- Y2Sc2AlN5 (R3m): r2SCAN meta-GGA theoretical smallest direct gap 1.404 eV
- Al2PAs (R3m): MACE-MPA-0+D3(BJ) (machine-learned potential) lowest optical phonon at the zone centre (negative if imaginary) 91.26 cm⁻¹
- WZ aluminum arsenide: GGA-PBEsol density 3.695 g/cm³, mean distance to the nearest neighbour 2.457 Å, lattice constant a 4.007 Å, lattice constant c 6.587 Å, mean distance from the As site to its 4 nearest neighbours 2.459 Å [measured: AlAs (F-43m): density = 3.73 g/cm³ (300 K)]
- MgSnN2 (magnesium tin nitride) (R3m): BLYP bulk modulus 96 GPa
- Li2FeO3 (Cmc21): PBEsol0 largest spin moment on one atom 3.300 μB
- ZrSi5N8 (I-4): PET-OMat-S (machine-learned potential) volume 10.7 Å³ per atom
- SrAl2B2O7 (R32): PBE+D3(BJ) volume 14.2 Å³ per atom [measured: volume = 13.84 Å³/atom (diffraction)]
- WO2 (tungsten dioxide), free-standing 2D crystal: GGA-PBEsol hole mass (harmonic mean over directions) 0.760 m_e, mean in-plane Young's modulus of the sheet 246.6 N/m
- Sr2MgMn2F10 (C2/m): r2SCAN meta-GGA largest spin moment on one atom 4.610 μB
- CaF2-type cobalt disilicide, +2% [111] uniaxial strain: DFT-LDA lowest optical phonon at the zone centre (negative if imaginary) 331.7 cm⁻¹
- Rb4ZrSe4 (P-43m), (110) plane strained biaxially by +1%: GGA-PBE mean electron effective mass 0.45 electron masses
- BiGaN2 (R-3m): PET-MAD-S 1.6 (machine-learned potential) shear modulus (Hill average) 50.16 GPa, Young's modulus (Hill average) 137.8 GPa, elastic constant C11 263.2 GPa, elastic constant C12 166.7 GPa, elastic constant C13 108.8 GPa, elastic constant C33 334.2 GPa